tetragonal Ta3W2Mo [P4/mmm] | DFT-LDA | theoretical energy band gap 0.00 eV
orthorhombic ZnSiO3 [Ibam] | RS-DDH | theoretical energy band gap 7.42 eV
monoclinic NiGa2S4 [C2/m] | BEEF-vdW | theoretical energy band gap 0.30 eV [observed: NiGa2S4 (P-3m1): band gap 1.6 eV (0 K, indirect absorption edge against temperature)]
orthorhombic ordered KNa0.5Li0.5S0.5Se0.5 [Pmm2], (100)-plane biaxial strain: +0.5% | hybrid DFT (HSE06) | theoretical energy band gap 3.48 eV
tetragonal ordered Mg0.5Cd0.5S [P4/mmm] | HSEsol | theoretical energy band gap 1.08 eV
Cs2CdS2 [Ibam], -1.6% biaxial strain in the (010) plane | DFT-LDA | theoretical energy band gap 2.28 eV
monoclinic ordered Cs1.5K0.5AuP [Pm] | r2SCAN+D4 | theoretical energy band gap 0.99 eV
rhombohedral ordered HgSe0.4Te0.6 [R3m], +1.5% strain along the [1-100] axis, no transverse cell relaxation | rev-vdW-DF2 | theoretical energy band gap 0.00 eV
HfTaNbC3 [Imm2], -1.5% uniaxial strain along [100], other dimensions held | DFT (PBEsol) | theoretical energy band gap 0.00 eV
Ca3ZnO4 [Cmmm] | hybrid DFT (HSE06) | theoretical energy band gap 4.66 eV
orthorhombic InGaAlSb3 [C2221] | DD-PBE0+SOC | theoretical energy band gap 0.43 eV
tetragonal ordered Hf0.5Ti0.5Al [P4/mmm], +1.5% shear, axes [001] and [110] | hybrid DFT (HSE06) | theoretical energy band gap 0.00 eV